| Compound | Symmetry | Case | Method | Remark | Result | lab value |
|---|---|---|---|---|---|---|
| 2H-WSe$_2$ | P6$_3$/mmc | start: r²SCAN | GW (G0W0@r2SCAN) | - | theoretical energy gap 1.50 eV | band gap = 1.2 eV (indirect) |
| orthorhombic TmMnGe | Pnma | neutral Mn vacancy (VMn), at the Mn-rich extreme | r2SCAN meta-GGA | - | defect formation enthalpy ΔH$_f$ 1.15 eV | - |
| Ca8In16O31Se | R3m | - | r2SCANh | - | volume 14.3 Å3/atom | - |
| tetragonal ZrPt$_2$In$_7$ (100) | I4/mmm | - | r2SCAN meta-GGA | - | γ$_{surf}$ 0.85 J/m² | - |
| wurtzite-derived Zn$_2$PN$_3$ | - | - | r2SCAN meta-GGA | no self-trapped carrier was found | hole self-trapping energy 0.00 eV | - |
| Nd3Cu4Ge4 | Immm | (114) surface | r2SCAN meta-GGA | - | γ$_{surf}$ 1.22 J/m² | - |
| rhombohedral CdAlSbTe | R3m | neutral Cd vacancy (VCd) | r2SCAN+rVV10 | - | M$_{tot}$(with vacancy) − M$_{tot}$(pristine) 0.94 Bohr magnetons | - |
| orthorhombic K$_2$NaGaAs$_2$ | Ibam | - | r2SCAN+rVV10 | - | ρ 3.32 g/cm³; energy relative to competing phases -48 meV/atom; cohesion energy 2.67 eV/atom | density = 3.25 g/cm³ (X-ray density) |
| ZnTiNb2O8 | P2 | - | r2SCAN meta-GGA | - | net spin moment 0.00 μB/atom | - |
| orthorhombic K$_2$CuF$_4$ (401) | Cmce | - | r2SCAN+U+rVV10 | - | γ$_{surf}$ 0.46 J/m² | - |
| orthorhombic Mn$_3$FeGe$_2$ | Ibam | - | r2SCAN meta-GGA | - | formation energy from the elements -0.16 eV/atom | - |
| tetragonal Nb$_4$N$_5$ | I4/m | - | r2SCAN+rVV10 | - | volume 11.2 Å3/atom | volume = 11.28 Å³/atom (diffraction) |
| cubic WCr$_2$ (210) | Fd-3m | spin polarization neglected | r2SCAN meta-GGA | - | γ$_{surf}$ 3.54 J/m² | - |
| orthorhombic BaGe$_2$O$_5$ | Cmce | - | HSE06 with spin-orbit coupling where it matters, over all directions | - | electron effective mass m* 0.33 m0 | - |
| famatinite Cu$_3$SbS$_4$ | - | - | r2SCAN+rVV10 | - | volume 19.1 Å3/atom | volume = 19.55 Å³/atom (diffraction) |
| ScPtAl5 | P4/mmm | - | r2SCAN meta-GGA | - | bulk modulus 110 GPa | - |
| orthorhombic BaAg$_2$SiS$_4$ | I222 | - | r2SCAN meta-GGA | - | hydrogenic acceptor binding energy 67.0 meV; acceptor Bohr radius 10.0 Å; donor level depth E$_C$ − E$_D$ (hydrogenic model) 39.2 meV; donor Bohr radius 16.8 Å; static dielectric constant for point-charge screening 11.0 | - |
| hexagonal Mg$_4$Pt$_2$AlSi | P-6m2 | - | RPA on RPBE's orbitals, for r2SCAN+rVV10's lowest face | - | RPA surface energy 1.06 J/m² | - |
| tetragonal ScTi$_2$Ir$_2$ | I4/mmm | - | r2SCAN meta-GGA | - | formation energy from the elements -0.79 eV/atom | - |
| Hf15NbO32 | P1 | - | r2SCAN meta-GGA | - | shear modulus of elasticity 102 GPa; modulus of elasticity in tension 263 GPa | - |
| Hf$_2$CS MAX phase | - | - | r2SCAN meta-GGA | - | volume 14.8 Å3/atom | - |
| triclinic InWO$_4$ | P-1 | - | DFT (PBEsol) | - | formation energy from the elements -1.89 eV/atom | - |
| orthorhombic Ir$_3$Sn$_4$ | Pnma | - | DFT (PBEsol) | - | ρ 12.90 g/cm³; energy relative to competing phases 114 meV/atom; Fermi-level density of states 0.18 per eV per atom | - |
| MgSnAsP | I212121 | - | HSE06 hybrid DFT | - | theoretical direct band gap 1.67 eV; theoretical energy gap including spin-orbit interaction 1.61 eV | - |